First-principles data

Zn₂MoO₄(SeO₃) [P2₁] (at the r²SCAN equilibrium geometry) was studied in an optimally tuned hybrid with spin-orbit coupling, where its calculated minimum direct band gap equals 6.10 eV.
cubic barium stannate was studied in r2SCAN+D3, where its average volume per atom equals 14.0 Å³/atom. Experiment gives it a volume of 13.87 Å³/atom (diffraction).
Within r²SCAN, cubic perovskite lithium barium fluoride is found to have an average volume per atom of 12.6 Å³/atom.
Within LAK, YAu₂ [I4/mmm] is found to have a unit cell dimension a of 3.808 Å and a c lattice constant of 9.248 Å. Experiment gives YAu2 (I4/mmm) a = 3.691, c = 8.959 Å (MoSi2 type).
Within r2SCAN+rVV10, 2H-gallium(II) sulfide (remark: of the electrons alone, at long wavelengths) is found to have a refractive index of 2.43 and a n_max − n_min of 0.317. Measurements on it find a refractive index of 2.715 (at 633 nm).
Within B3LYP, orthorhombic europium(III) fluoride is found to have an average volume per atom of 13.2 Å³/atom. In the lab, it shows a volume of 12.74 Å³/atom (diffraction).
BaIn₂O₄ [P2₁/c] was studied in GGA-PBE, where its unit cell dimension a equals 10.553 Å, its unit-cell edge length b equals 5.914 Å, its c lattice constant equals 14.646 Å and its unit-cell angle β equals 110.09 deg.
Within RPA, tetragonal Mn2B [I4/mcm] (on the r2SCAN structure) is found to have a cohesion energy of 3.80 eV/atom.